Computed values

At the MACE-MPA-0 (machine-learned potential) level, niobium replacing titanium in ordered Hf$_{0.25}$Zr$_{0.25}$Ti$_{0.5}$Si$_{2}$ (space group Cm, monoclinic) (1 in every 4 substituted) shows a substitution energy of 0.41 eV.
According to DFT (PBEsol), N substituting for S (site 3 of 5) in CdHg5S5Se (space group P3m1) (1 in 15) (remark: doubtful) has a substitution energy of 3.37 eV.
According to HSE06@PBE, the (010) surface plane of ordered Na$_{0.5}$Li$_{0.5}$S (space group C2/m, monoclinic) (film 4.6 angstroms in thickness) has an electron affinity of 2.92 eV.
According to PET-OMat-S (machine-learned potential), Mo$_{2}$WTa$_{2}$ (space group Fmmm, orthorhombic) has a lowest optical phonon at the zone centre (negative if imaginary) of 69.77 cm⁻¹.
According to vdW-DF-cx, a freestanding sheet of ordered PtS$_{0.5}$SeTe$_{0.5}$ (space group P3m1, trigonal) (3 ML) has a density of states within about 0.2 eV of the Fermi level of 0.253 states/eV per atom.
At the DFT (r2SCAN) level, alpha-quartz SiO$_{2}$ shows a volume of 12.6 Å³ per atom. Measurements on SiO2 (P3121) find a volume of 12.56 Å³/atom (298 K, diffraction).
At the AM05 level, the (001) surface plane of ordered Zr$_{0.5}$Ti$_{0.5}$O$_{2}$ (space group C2/m, monoclinic) (film 12.9 angstroms in thickness) (remark: doubtful: it includes the strain energy of another functional's geometry) shows a surface energy of 1.17 J/m².
According to DFT (LDA), the (110) surface plane of NaCl-type ThS (film 10.0 angstroms in thickness) has a work function of 3.28 eV. Measurements on ThS (Fm-3m) find a work function of 3.4 eV (Richardson constant 100 A/cm2K2).
According to PBE+D3(BJ), a sheet of YCI (space group C2/m) (1 layer) has a mean distance to the nearest neighbour of 2.247 Å, a height between the outermost atoms of 6.953 Å, a lattice constant a of 3.865 Å and a lattice constant b of 7.215 Å.
According to HSE06@PBE, antimony replacing silicon in zircon-type HfSiO$_{4}$ (1 in every 8 substituted) has a computed widest gap near the Fermi level of 3.206 eV, a computed gap between filled and empty levels of 1.501 eV, a net spin moment of the cell of 1 μB and a largest spin moment on one atom of 0.182 μB. When undoped HfSiO4 (amorphous) is measured, the band gap is 6.0 eV.
At the DFT (LDA) level, L12 Ag$_{3}$Mg (space group Pm$\bar{3}$m, cubic) (remark: doubtful: it includes the strain energy of another functional's geometry) shows a formation energy of -0.18 eV per atom.
At the vdW-DF-C09 level, N substituting for O (site 1 of 2) in Li2ZrWO6 (space group R3) (16.7% N) shows a net spin moment of the cell of 1 μB and a largest spin moment on one atom of 0.685 μB.